Computed values

According to DFT (r2SCAN), monoclinic SiGe₇ (space group Cm, No. 8) has a shortest Ge–neighbor distance in the first coordination shell of 2.407 Å and a longest center-to-vertex distance in the Ge coordination polyhedron of 2.470 Å.
According to DFT (r2SCAN), a 2D sheet of ScAsSe₂Te has a calculated minimum vertical band gap of 1.465 eV.
At the DFT-PBEsol level, PbCl2-type barium chloride (remark: without LO-TO splitting) shows a highest phonon wavenumber at q = 0 (without LO–TO splitting) of 204 cm-1.
At the hybrid DFT (HSE06) level, monoclinic Ba₂Al₄AsP₃ (space group P2₁, No. 4) shows a calculated minimum vertical band gap of 1.660 eV.
According to PET-OMat-S+D3(BJ) (machine-learned potential), trigonal Zn₂SSe (space group P3m1, No. 156) has a minimum optical phonon frequency ω_min at the Γ point (imaginary modes negative) of 43.42 cm-1.
According to PBE+U, monoclinic Ba₂SrTi₃O₉ (space group Cm, No. 8) (+1% isotropic strain within the (001) plane) (remark: doubtful) has an elastic strain energy of 2.915 meV atom⁻¹ and a mean in-plane stress σ_∥ (positive = tensile) of 3.389 GPa.
According to DFT-PBE, tetragonal GeSc₂S₂Te₂ (space group I4̄m2, No. 119) has a CBM effective mass of 0.48 m_0.
According to PBE0, monoclinic hafnium silicate (space group P2₁, No. 4) has a calculated minimum vertical band gap of 7.058 eV.
According to DFT (LDA), CaF2-type cobalt disilicide has a minimum optical phonon frequency ω_min at the Γ point (imaginary modes negative) of 343.0 cm-1.
At the GFN1-xTB (tight binding) level, rhombohedral Sn₂Si₃CGe₄ (space group R3m, No. 160) (at 4 GPa) shows an atomic volume of 20.9 Å^3/atom.
At the DFT-PBE level, LiNbO3 (space group C2/m) (-2.25% biaxial strain in the (010) plane, other dimensions held) shows a m_h* (harmonic average over directions) of 1.462 m_0, an elastic strain energy of 5.699 meV atom⁻¹ and a mean in-plane stress σ_∥ (positive = tensile) of -3.175 GPa.
According to AM05, CuAu-I GaAlAs₂ has a calculated minimum vertical band gap of 1.038 eV.
According to DFT-PBE, trigonal GaVC₂ (space group P3m1, No. 156) (-0.75% strain applied along the [0001] axis) has a m_h* (harmonic average over directions) of 0.751 m_0, an elastic strain energy of 0.482 meV atom⁻¹ and a σ (uniaxial, tension positive) of -1.624 GPa.
At the DFT (r2SCAN) level, L12 TiNi₃ (space group Pm3̄m, No. 221) (remark: doubtful) shows a density of states within about 0.2 eV of the Fermi energy of 0.188 states/eV per atom.
According to MACE-MPA-0 (machine-learned potential), hexagonal ErZn₅ (space group P6/mmm, No. 191) has an atomic volume of 16.6 Å^3/atom. In the lab, it shows a volume of 17.54 Å³/atom (diffraction).
At the HSE06@PBE level, 2H-silver indium oxide (space group P6₃/mmc, No. 194) (-3% isotropic strain within the (0001) plane) shows a calculated bandgap of 1.41 eV. In experiments on unstrained AgInO2 (R-3m), the optical gap is 1.9 eV (optical onset).